DFT results

hexagonal BaFeO3 by r2SCAN+U -> net magnetic moment μ 0.00 μB/atom [observed: BaFeO3 (cubic perovskite, Pm-3m): saturation moment per atom 0.7 μB (powder, in a saturating field, magnetisation)]
copper tetracyanonickelate (CuNi(CN)4) [Cmcm, #63] by r2SCAN+rVV10 -> density 2.60 g/cc, E_hull (compound itself excluded from the hull) 406 meV/atom, E_coh per atom 5.52 eV/atom
LiBaBi [P-6m2, #187] by r2SCAN+rVV10 -> net magnetic moment μ 0.00 μB/atom
Mg7Cd3Tl4 [R3, #146] by DFT (r2SCAN) -> net magnetic moment μ 0.00 μB/atom
elpasolite Rb2NaAlF6 [Fm-3m] by r2SCAN, from the elastic constants -> vL (polycrystal) 4.79 km s⁻¹, shear-wave speed in the polycrystal 2.76 km s⁻¹, elastic Debye temperature 377 K
Ba2ZrS4 [I4/mmm, #139] by DFT (PBE) -> enthalpy of formation -1.94 eV/atom
KFe2S2 [I4/mmm, #139], double counting: fixed, kelvin: 600 by PBEsol+DMFT at 600 K with a fixed double counting, paramagnetic -> DMFT gap in the paramagnetic phase 0.0 eV, maximum persistent local magnetic moment along one axis in the paramagnetic state (DMFT) 2.7 Bohr magnetons, maximum DMFT instantaneous local moment √⟨m_z²⟩ 2.89 Bohr magnetons
triiron tetraselenide (Fe3Se4) [I-42m, #121] by DFT (r2SCAN) -> atomic volume 23.6 Å3/atom [observed: Fe3Se4 (C2/m): volume 17.70 Å³/atom (diffraction)]
zirconium silicon sulfide (ZrSiS) [P4/nmm, #129] by DFT (r2SCAN) -> density 4.90 g/cc, E_hull (compound itself excluded from the hull) -101 meV/atom, E_coh per atom 5.79 eV/atom, density of states at the Fermi energy 0.12 per eV per atom [observed: density 4.96 g/cm³ (tetragonal, calculated from X-ray cell)]
V2OBr2 [I4/mmm, #139] by r2SCAN+rVV10 -> net magnetic moment μ 0.00 μB/atom
HfFe5 [P6_3mc, #186] by DFT (r2SCAN) -> net magnetic moment μ 1.99 μB/atom
Na2HgSnS4 [Pc, #7] by DFT (PBE) -> net magnetic moment μ 0.00 μB/atom